First-principles data

DFT-PBEsol gives SnGe4SeTe4 in Cm (+1% biaxial strain in the (010) plane) a volume of 26.5 A^3/atom.

SevenNet-l3i5 (machine-learned potential) gives Hg4CI4 in I4/mmm a volume of 28.4 A^3/atom.

DFT-PBEsol predicts that trigonal ordered Mg0.5Zn0.5O in P3m1, no. 156 (+1.5% axial strain in the [11-20] direction) has a volume of 11.9 A^3/atom.

MACE-MPA-0 (machine-learned potential) gives trigonal palladium ditelluride in P-3m1, no. 164 (-2% isotropic strain within the (0001) plane) a volume of 25.0 A^3/atom. As measured, unstrained PdTe2 (P-3m1) has a volume of 23.90 Å³/atom (113 K, diffraction).

MACE-MPA-0 (machine-learned potential) gives orthorhombic NiFeMnO4 in Imma, no. 74 (+1.6% axial strain in the [100] direction) a volume of 11.1 A^3/atom.

PET-MAD-S 1.6+D3(BJ) (machine-learned potential) gives cubic ordered CsTa0.5Nb0.5S3 in Fm-3m, no. 225 a volume of 23.4 A^3/atom.

EAM (force field) gives Pd in I4/mmm (remark: doubtful: it relaxed to a cell whose proportions differ from the given one's by over 8%) a volume of 14.7 A^3/atom. Measurements on Pd (Fm-3m) find a volume of 14.71 Å³/atom (diffraction).

PET-OMAD-S (machine-learned potential) gives chalcopyrite In0.5Ga0.5P a volume of 22.6 A^3/atom.